Simulation summary

Ca3InMg (001) surface (space group Cmcm, No. 63), 8.2 Å film / PBEsol / work function Φ: 3.21 eV
ilmenite-type zinc metastannate (10-11) surface, 17.5 Å film / SevenNet-l3i5 (machine-learned potential) / surface energy per unit area: 1.48 J/m2
Cs3FH2 (space group P-3m1, No. 164), neutral V_Cs (next to 3 F and 3 H), 24-atom cell / RS-DDH / calculated highest occupied to lowest unoccupied eigenvalue gap: 0.000 eV / total magnetization of the cell: 1 Bohr magnetons / largest on-site spin moment: 0.083 Bohr magnetons
AlCr (space group Imma, No. 74), neutral Al_Cr, 36-atom cell, Al-rich / SCAN (remark: doubtful: it includes the strain energy of another functional's geometry) / ΔE_f: -0.65 eV
Nb4GaC2P (space group P-6m2) / r²SCAN+rVV10+SOC / density of states within about 0.4 eV of the Fermi energy: 0.365 states/eV per atom
Co2Fe2Ni (110) surface (space group I4mm, No. 107), 6.9 Å film / r2SCAN / net magnetization: 2.07 μ_B/atom
famatinite Cu3SbS4 (space group I-42m), In substituting for Cu (site 2 of 2), 1 in 12 / HSE06 / density of states within about 0.4 eV of the Fermi energy: 0.222 states/eV per atom
Br2HK (space group I4/mcm, No. 140) / WC / elastic constant C44: 5.55 GPa / Poisson's ratio from the Hill-averaged bulk and shear moduli: 0.266 / polycrystalline longitudinal sound velocity: 2.790 km/s / transverse elastic wave velocity in the polycrystal: 1.575 km/s / Debye temperature from elastic constants: 173.2 K
BrMgSbSe2 (110) surface (space group C2/m, No. 12), 11.3 Å film / HISS+SOC / calculated minimum direct band gap: 2.603 eV
TaWS2Se2 (space group R3m), Br substituting for Se (next to 3 W), 1 in 8 / PET-MAD-S 1.6 (machine-learned potential) (remark: doubtful: it includes the strain energy of another functional's geometry) / substitutional energy: 0.94 eV
ZrCoNiZn (space group F-43m), (110) surface, 6.3 Å film / r2SCAN / surface energy per unit area: 1.87 J/m2
S6SeTeW4 (space group Pm, No. 6) / GFN1-xTB (tight binding) (remark: doubtful: it relaxed to a cell whose proportions differ from the given one's by over 8%) / cell volume per atom: 17.6 A^3/atom
TlO3Cl (space group R3m) / HSE06 (remark: doubtful: it relaxed to a cell whose proportions differ from the given one's by over 8%) / calculated minimum direct band gap: 5.753 eV
As2Rb3 (space group C2/c, No. 15), Ba_Rb (10-fold site), 1 in 18 / HSEsol / density of states within about 0.4 eV of the Fermi energy: 0.675 states/eV per atom
antiperovskite Rb3AuO (space group Pm-3m), Cl substituting for O, 1 in 7 / HSE06 / calculated largest gap near E_F: 1.268 eV / calculated highest occupied to lowest unoccupied eigenvalue gap: 0.000 eV
CoGaSn (space group F-43m), Zn substituting for Ga, 1 in 8 / v2-sregTM / density of states within about 0.4 eV of the Fermi energy: 0.698 states/eV per atom
silver antimony sulfide (space group Pnma, No. 62) / HSE06 / formation energy per atom: -0.22 eV per atom; vs lab value: AgSbS2 (phase not stated): formation enthalpy -103 kJ/mol (298 K, EMF)
MgPt2Ti2 (100) surface (space group P4/mbm, No. 127), 11.3 Å film / r2SCAN / mean distance to the closest neighbouring atom: 2.626 Å / film thickness (nucleus to nucleus): 9.530 Å / separation of the closest pair of atoms: 2.571 Å
NiRuSi (space group P3m1, No. 156), Pt_Ru (next to 5 Ni, 3 Ru and 6 Si), 16.7% Pt / AM05 / density of states within about 0.4 eV of the Fermi energy: 0.602 states/eV per atom
Ti4AuGaC2 (space group P-6m2), (11-20) surface, 7.6 Å film / vdW-DF2 / density of states within about 0.2 eV of the Fermi energy: 0.781 states/eV per atom
GeLaNNi2 (100) surface (space group Cmcm, No. 63), 7.3 Å film / PBEsol / work function Φ: 3.76 eV
ClIPb (100) surface (space group P4/nmm, No. 129), 14.2 Å film / LDA (remark: doubtful: it includes the strain energy of another functional's geometry) / surface energy per unit area: 0.38 J/m2
Pt2Se3Te (space group P2/m, No. 10), neutral V_Se (site 3 of 3), 24-atom cell, from the pure elements / r²SCAN+rVV10 / ΔE_f: 2.11 eV
delta-gallium selenide / rVV10 / calculated largest gap near E_F: 0.341 eV / calculated highest occupied to lowest unoccupied eigenvalue gap: 0.341 eV; vs lab value: GaSe (P63mc): band gap 2.3 eV (film, 3 layers, 77 K, scanning tunnelling spectroscopy)